Task: estimate the DFT (PBEsol) result for In-site Zn (ZnIn) in InGa2N3 [P63mc] (1 out of 6).
Answer: calculated widest gap in the density of states around EF 0.583 eV and calculated E_LUMO − E_HOMO 0.000 eV

Q: What does DFT-LDA give for Mg2AlNbO6 [R3]?
A: The calculated widest gap in the density of states around EF is 3.863 eV and the calculated E_LUMO − E_HOMO is 3.863 eV.

Task: estimate the DFT (PBEsol) result for a neutral Li interstitial in Zn2GeO4 [I-42d] (28-atom cell).
Answer: calculated widest gap in the density of states around EF 1.846 eV and calculated E_LUMO − E_HOMO 0.000 eV
As measured, undoped Zn2GeO4 (R-3) has a band gap of 4.9 eV (300 K).

Task: estimate the vdW-DF result for SnSi5N8 [Pm].
Answer: calculated widest gap in the density of states around EF 3.404 eV and calculated E_LUMO − E_HOMO 3.404 eV

Q: What does DFT (PBE) give for a neutral missing O atom (VO) (site 3 of 5) in ordered Mg0.2Zn0.8O [Cm] (30-atom supercell)?
A: The calculated widest gap in the density of states around EF is 2.231 eV and the calculated E_LUMO − E_HOMO is 2.231 eV.
Measurements on Mg0.2Zn0.8O (wurtzite, P63mc) find a band gap of 3.58 eV (film, 300 K, UV-Vis transmittance and reflectance).

Q: What does r2SCAN+rVV10 give for YGe2SbTe5 [P3m1]?
A: The calculated widest gap in the density of states around EF is 0.536 eV and the calculated E_LUMO − E_HOMO is 0.536 eV.

Task: estimate the HSE06@PBE result for neutral Al on the Ga site (AlGa) in ordered Ga0.5Al0.5Sb [R3m] (28-atom supercell).
Answer: calculated widest gap in the density of states around EF 0.975 eV and calculated E_LUMO − E_HOMO 0.975 eV

Task: estimate the DFT-LDA result for InAl2PAs2 [Cm].
Answer: calculated widest gap in the density of states around EF 1.138 eV and calculated E_LUMO − E_HOMO 1.138 eV

Q: What does revTPSS give for a neutral missing Sn atom (VSn) (site 3 of 3) in HfSn3O8 [Pmmm] (24-atom supercell) (remark: doubtful: the moment doesn't fit the electron count, so bands are partly filled on this k-mesh)?
A: The calculated widest gap in the density of states around EF is 1.615 eV and the calculated E_LUMO − E_HOMO is 0.000 eV.

Task: estimate the HSE06 hybrid DFT result for neutral Se on the Si site (SeSi) in CuAlSiSe4 [I-4] (35-atom supercell).
Answer: calculated widest gap in the density of states around EF 1.485 eV and calculated E_LUMO − E_HOMO 1.485 eV

Q: What does r2SCAN meta-GGA give for monoclinic nickel tungstate (remark: not the ground state)?
A: The calculated widest gap in the density of states around EF is 1.707 eV and the calculated E_LUMO − E_HOMO is 1.707 eV.
Experiment gives NiWO4 (P2/c) a band gap of 2.97 eV (wolframite).

Q: What does PBE0@PBE give for a neutral Pd self-interstitial (Pd_i) in Sr2PdO3 [Immm] (30-atom supercell)?
A: The calculated widest gap in the density of states around EF is 1.782 eV and the calculated E_LUMO − E_HOMO is 1.782 eV.

Task: estimate the GFN1-xTB (tight binding) result for O substituting for N (site 1 of 2) in beta-Si3N4 [P63/m] (1 in 16).
Answer: calculated widest gap in the density of states around EF 4.107 eV and calculated E_LUMO − E_HOMO 0.000 eV
Experimentally, undoped Si3N4 (amorphous) has a band gap of 5.0 eV (stoichiometric).

Task: estimate the HSE06 hybrid DFT result for N-site S (SN) (site 5 of 6) in InGaAl4N6 [Cm] (x_S = 16.7%) (remark: doubtful: the moment doesn't fit the electron count, so bands are partly filled on this k-mesh).
Answer: calculated widest gap in the density of states around EF 1.413 eV, calculated E_LUMO − E_HOMO 0.000 eV, total spin moment per cell 0.747 Bohr magnetons and maximum local spin moment 0.126 Bohr magnetons

Q: What does PBE+D3(BJ) give for Al-site Hg (HgAl) in α-cuprous aluminum tetrachloride (1 out of 4)?
A: The calculated widest gap in the density of states around EF is 2.188 eV and the calculated E_LUMO − E_HOMO is 0.000 eV.
Experimentally, undoped CuAlCl4 (P-42c) has an optical gap of 4.39 eV (powder, diffuse reflectance).

Q: What does DFT-LDA give for SnSi6C7 [R3m]?
A: The calculated widest gap in the density of states around EF is 0.784 eV and the calculated E_LUMO − E_HOMO is 0.784 eV.